First-principles data

At the WC level, HfTiTaN3 in No. 107 (remark: doubtful: it includes the strain energy of another functional's geometry) shows an enthalpy of formation of -1.60 eV per atom.
According to LDA, Mg2BeCd3Te6 in No. 156 (remark: doubtful: it includes the strain energy of another functional's geometry) has an enthalpy of formation of -0.45 eV per atom.
At the PBEsol level, SnHgS2 in No. 156 shows an enthalpy of formation of -0.27 eV per atom.
According to PBEsol, Hf6O in No. 162 has an enthalpy of formation of -0.82 eV per atom.
At the PBEsol level, Sc3YAl2N6 in No. 164 shows an enthalpy of formation of -1.67 eV per atom.
At the SevenNet-0 (machine-learned potential) level, Rb2Cd2F4BrCl in No. 107 shows an enthalpy of formation of -2.09 eV per atom.
At the r2SCAN level, Al5N2As3 in No. 8 shows an enthalpy of formation of -0.75 eV per atom.
At the r2SCAN level, SrGa3Al4 in P4/mmm shows an enthalpy of formation of -0.24 eV per atom.
As measured, Li2ZrO3 (C2/c) has a formation enthalpy of -1762 kJ/mol (298 K, Kubaschewski's thermochemical tables). According to HSE06, lithium zirconate (Li2ZrO3) in No. 65 has an enthalpy of formation of -2.85 eV per atom.
At the r2SCAN level, In2Ga2PNAs2 in Pm shows an enthalpy of formation of -0.29 eV per atom.
At the r2SCAN level, ZrPt5As in No. 123 shows an enthalpy of formation of -0.76 eV per atom.
At the LDA level, Li4AgBr5 in No. 160 shows an enthalpy of formation of -1.51 eV per atom.